Computed values

Ti3Ru2PtFe3Al3 [Imm2] / PBEsol+DMFT / largest lasting moment of a d shell in the paramagnet 0.314 μB / largest instantaneous moment of a d shell 1.701 μB / mass enhancement of the quasiparticles 1.365
AgAuMgSr [R3m, #160] / LAK / density of states within about 0.2 eV of the Fermi level 0.446 states/eV per atom / mean Fermi velocity 7.556 10⁵ m/s
As2BaCuSr [Cmc2_1, #36] / PBEsol / density of states within about 0.2 eV of the Fermi level 0.615 states/eV per atom
CdK2S4Sn [C2, #5], +1.6% [010] uniaxial strain, lateral dimensions fixed / HSE06 / computed band gap 3.0 eV [expt.: unstrained CdK2S4Sn (monoclinic): band gap = 2.2 eV]
AgCu2 [I4/mcm] / PET-MAD-S 1.6 (machine-learned potential) / lowest optical phonon at the zone centre (negative if imaginary) -60.37 cm⁻¹
BaCl2HgO2Sn [Cm, #8] / r2SCAN / energy of formation -1.7 eV per atom
ScFBrI [R3m] / HSE06+D3(BJ) / highest zone-centre vibration of the computed cell 339.0 cm⁻¹
B2Mn [P6_3/mmc, #194] / r2SCAN+rVV10 / volume 8 Å³ per atom [expt.: B2Mn (P6/mmm): volume = 7.93 Å³/atom (diffraction)]